rhombohedral Zr$_2$Cu$_6$Be$_{11}$ (No. 166) by r2SCAN → volume 10.5 Å³/atom
trigonal Si$_3$B$_2$N$_6$ (No. 157) by PBE → volume 8.9 Å³/atom
rock-salt YSe (Fm-3m) by r2SCAN+rVV10 → volume 23.6 Å³/atom; vs lab value: volume = 23.19 Å³/atom (diffraction)
chalcopyrite copper gallium sulfide by HSEsol → volume 18.3 Å³/atom; vs lab value: volume = 18.75 Å³/atom (diffraction)
monoclinic Gd$_3$Ni$_2$ (No. 12) by r2SCAN → volume 23.1 Å³/atom; vs lab value: volume = 23.18 Å³/atom (293 K, diffraction)
cubic NbV (No. 227) by PBE → volume 15.9 Å³/atom
cubic LuPt$_3$O$_4$ (No. 223), NSP calculation by r2SCAN → volume 12.5 Å³/atom
Rb2Sr2NF3 (R-3m) by r2SCAN+rVV10 → volume 19.9 Å³/atom
Ca3AsBr3 (Pm-3m) by r2SCAN → volume 29.6 Å³/atom
monoclinic MoMgLiF6 (Cm, No. 8) by r2SCAN+U → volume 11.4 Å³/atom
tetragonal Er$_2$RhPd (No. 123) by r2SCAN → volume 19.8 Å³/atom
hexagonal Ba$_3$MnS$_5$ (No. 176) by r2SCAN → volume 25.8 Å³/atom